Simulation summary

formula, space group, case, measured, method, remark, result
NbTaC2, No. 166, -, -, PET-OMat-S (machine-learned potential), -, V/N 11.3 Å^3/atom
wurtzite GaP, P63mc, "(11-20) surface, 5.8 Å film", "GaP (zincblende, F-43m): electron affinity = 3.8 eV (298 K)", revPBE, -, electron affinity 4.38 eV
MgH2O2, -, "Cd atom occupying a Mg lattice site (Cd_Mg) in a sheet, substituted fraction x = 1/7", -, HSE06@PBE, -, E_vac − E_VBM 5.63 eV
AlIn3N4, No. 8, "O atom occupying a N lattice site (O_N) (site 3 of 4), substituted fraction x = 1/16", -, r2SCAN meta-GGA, doubtful: it includes the strain energy of another functional's geometry, substitution energy -2.16 eV
δ-SnAu, -, "neutral Sn vacancy defect (Vac_Sn), 32-atom simulation cell, Sn-rich chemical potentials", -, DFT (PBEsol), doubtful, defect formation enthalpy ΔHf 1.62 eV
AlBAs2, -, "(11-20) film, about 9 Å thick ({110} on the underlying cubic axes), with P for the outermost As", -, WC, -, E_vac − E_VBM 5.04 eV
BiSb3Te6, No. 8, "neutral Sb vacancy defect (Vac_Sb) (site 3 of 3), 30 atoms per supercell", -, r2SCAN+D3(BJ), -, N(E) within ~0.4 eV of EF 0.201 states/eV per atom
rhombohedral LaAlO3, -, "neutral Al vacancy defect (Vac_Al), 40 atoms per supercell", -, DFT (PBEsol), -, "avg. 1NN radial relaxation around the defect (+ outward, − inward) 0.089 Å; greatest distance moved by any host atom 0.130 Å"
ZrO2 (zirconium dioxide), No. 137, "(100) face, d_slab = 7.2 Å", "ZrO2 (tetragonal, P42/nmc): mean surface energy = 0.9 J/m² (powder, nanostructure, surface enthalpy, nanocrystalline, area from XRD crystallite size, oxide melt solution calorimetry)", MACE-MPA-0 (machine-learned potential), -, surface energy 0.81 J m⁻²
SnGeSSe, No. 26, "atomically thin sheet, 2 ML", -, GLLB-SC, -, average electron effective mass 0.50 mₑ
zircon-type LuVO4, I41/amd, "(110) surface, 10.0 Å film", -, BLYP, doubtful: it includes the strain energy of another functional's geometry, surface energy 0.67 J m⁻²
Ni2Pt4Si3, Amm2, -, -, MACE-MPA-0 (machine-learned potential), -, E_form -0.57 eV/atom
GaScY2N4, No. 12, -, -, DFT (PBE), doubtful: it includes the strain energy of another functional's geometry, E_form -1.22 eV/atom
FeSb2 (iron diantimonide), No. 58, "(010) face, d_slab = 6.4 Å", -, DFT (PBE), doubtful: it includes the strain energy of another functional's geometry, surface energy 0.98 J m⁻²
Cu3Pt, No. 12, "(010) face, d_slab = 6.8 Å", -, DFT (PBEsol), -, surface energy 2.04 J m⁻²
Al6TaTi, No. 65, -, -, r2SCAN meta-GGA, -, lattice parameter a 5.409 Å; b lattice parameter 8.549 Å; lattice parameter c 5.408 Å
MnNi2In, Fm-3m, -, "ordered moment = 3.7 μB (for Mn, 15 K, XMCD)", DFT (PBE), -, N(E) within ~0.4 eV of EF 0.699 states/eV per atom; spin polarisation in the vicinity of the Fermi level -29.96 %; largest local magnetic moment (spin contribution) 3.583 μB
TaWS4, P-6m2, "neutral W vacancy, 24-atom cell", -, PBE+D3(BJ), -, "avg. 1NN radial relaxation around the defect (+ outward, − inward) 0.037 Å; greatest distance moved by any host atom 0.085 Å"
Zn2Ge2AsP3, No. 5, -, -, DFT (PBE), doubtful, average high-frequency dielectric constant 13.29; orientationally averaged refractive index in the long-wavelength limit 3.645
FeS, P4/nmm, "sheet, 3 layers", -, PBE+D3(BJ), doubtful, cleavage energy Ecl 0.52 J m⁻²
face-centered cubic tin, -, "(111) face, d_slab = 11.2 Å", "Sn (I41/amd): mean surface energy = 0.685 J/m² (in Sn vapour, wire stretching)", WC, doubtful: it includes the strain energy of another functional's geometry, surface energy 0.41 J m⁻²
hexagonal zinc sulphide, -, "(11-20) face, d_slab = 9.5 Å", ZnS (phase not stated): ionisation energy = 7.5 eV, DFT (PBEsol), -, E_vac − E_VBM 6.14 eV
rock-salt tin monoselenide, No. 225, "(001) face, d_slab = 12.0 Å", "SnSe (orthorhombic (GeS-type, Pnma)): ionisation energy = 4.92 eV ((100) face, XPS secondary cut-off)", r2SCAN meta-GGA, -, E_vac − E_VBM 4.33 eV
Sn3N4 (tin(IV) nitride), No. 159, "neutral N vacancy defect (Vac_N) (site 2 of 4), 28-atom simulation cell, N-rich chemical potentials", -, DFT-LDA, -, defect formation enthalpy ΔHf 2.04 eV
Bi3SbS2Te4, Cm, "(010) surface, 4.2 Å film", -, DFT-LDA, -, avg. NN distance rNN 2.650 Å; slab thickness between the outermost nuclei 4.196 Å; shortest interatomic distance 2.452 Å
InSn3, I4/mmm, -, -, DFT (PBE), -, density 7.015 g cm⁻³; avg. NN distance rNN 3.351 Å; lattice parameter a 4.995 Å; lattice parameter c 8.937 Å; mean nearest-neighbour (NN) distance of indium for a coordination number of 12 3.411 Å; mean nearest-neighbour (NN) distance of tin for a coordination number of 12 3.411 Å
wurtzite magnesium selenide, No. 186, "(11-20) face, d_slab = 10.5 Å", "bulk MgSe (zinc blende, F-43m): band gap = 4.05 eV (300 K)", PBEsol+D3, -, theoretical minimum direct energy gap 2.784 eV
AlInO3, No. 161, "(11-20) face, d_slab = 7.8 Å", -, HSE06 hybrid DFT, -, electron affinity 4.36 eV
SnS2 (tin(IV) sulfide), No. 141, -, "SnS2 (2H polytype, hexagonal layered, P-3m1): band gap = 2.25 eV (single crystal, 300 K, FTIR optical absorption)", DFT (PBE), -, theoretical maximum gap around the Fermi energy 1.145 eV; theoretical gap between the highest occupied and lowest unoccupied levels 1.145 eV
Janus PtSSe, P3m1, "sheet, 1 layer", -, DFT (PBE), doubtful, E_vac − E_VBM 6.34 eV
NiSi (nickel monosilicide), -, "(100)-oriented film, roughly 8 Å in thickness, outermost Si sites occupied by Ge", -, DFT-LDA, -, N(E) within ~0.2 eV of EF 0.557 states/eV per atom
SnTiSr2O6, No. 12, "neutral Sr vacancy defect (Vac_Sr), 30-atom host supercell, chemical potentials taken from the elemental phases", -, MACE-MPA-0 (machine-learned potential), -, defect formation enthalpy ΔHf 8.26 eV